First-principles data

* Rh5AgZn6 (Immm): r2SCAN B_0 179 GPa
* ZrNb2Al4 (I4/mmm): r2SCAN enthalpy of formation -0.5 eV atom⁻¹
* Y11Al20MoO48 (F222): r2SCAN crystallographic density D_x 4.61 g/cm³, energy relative to competing phases 27 meV/atom, atomisation energy per atom 6.72 eV atom⁻¹
* CuNbO3 (C2/m), neutral vacancy on the oxygen sublattice (V_{O}), O-rich limit: r2SCAN formation enthalpy 4.6 eV
* ScTi2N3 (P-3m1): PBEsol magnetic moment 0.0 μB/atom
* Cs2AgVS4 (Fddd): r2SCAN cell volume per atom 32 Å^3/atom; vs measured: volume 30.87 Å³/atom (diffraction)
* TmPtGa (Pnma): r2SCAN enthalpy of formation -1.2 eV atom⁻¹
* CaSeO4 (I41/a), (0 0 1) facet: r2SCAN+rVV10 depth of the conduction band minimum below the vacuum level in semilocal DFT 4.14 eV, ionisation potential from a semi-local functional 8.15 eV